First-principles data

Calculations on rhombohedral BiScTe<sub>3</sub> (R3m) with rev-vdW-DF2 yield a calculated E<sub>gap</sub> of 0.42 eV.

Calculations on the (001) facet of tetragonal silver orthosilicate (P4<sub>2</sub>/n) (film 7.0 angstroms in thickness) with HSE12s yield a calculated E<sub>gap</sub> of 1.46 eV.

Calculations on the (100) facet of monoclinic gold (C2/m) (film 8.9 angstroms in thickness) with DFT (PBEsol) yield a calculated E<sub>gap</sub> of 0.00 eV. In the lab, bulk Au (Fm-3m) shows a band gap of 0 eV (a metal, no gap).

With HSEsol, we obtain for the (100) facet of tetragonal NbFeNi<sub>2</sub> (I4/mmm) (film 7.2 angstroms in thickness) a calculated E<sub>gap</sub> of 0.00 eV.

Calculations on the (110) facet of tetragonal Ni<sub>2</sub>GaSi (P4/mmm) (film 7.9 angstroms in thickness) with HSE06 hybrid DFT yield a calculated E<sub>gap</sub> of 0.00 eV.

Calculations on the (100) facet of tetragonal YTe<sub>2</sub> (P4/nmm) (film 11.0 angstroms in thickness) with HSE12s yield a calculated E<sub>gap</sub> of 0.00 eV.

With HSE06 hybrid DFT, we obtain for the (001) surface of GeO2 (C2/m) (15.1 Å film) a calculated E<sub>gap</sub> of 4.51 eV. In the lab, bulk GeO2 (amorphous) shows an optical gap of 5.6 eV (absorption edge, fused glass).

With HSE06+D3, we obtain for orthorhombic arsenic dioxide (Pnma) a calculated E<sub>gap</sub> of 5.49 eV.

With HSE06 hybrid DFT, we obtain for the (001) facet of orthorhombic Fe<sub>2</sub>Pd<sub>6</sub>Cu (Fmmm) (film 11.6 angstroms in thickness) a calculated E<sub>gap</sub> of 0.00 eV.

Calculations on rhombohedral Mg<sub>2</sub>CdZnTe<sub>4</sub> (R3m) with HSE06 hybrid DFT yield a calculated E<sub>gap</sub> of 2.06 eV.

With WC, we obtain for the (110) facet of monoclinic Zr<sub>3</sub>Ga<sub>7</sub> (C2/m) (film 7.7 angstroms in thickness) a calculated E<sub>gap</sub> of 0.00 eV.

With HSE06 hybrid DFT, we obtain for the (110) facet of monoclinic CaV<sub>3</sub>O<sub>8</sub> (C2/m) (film 4.7 angstroms in thickness) a calculated E<sub>gap</sub> of 2.93 eV.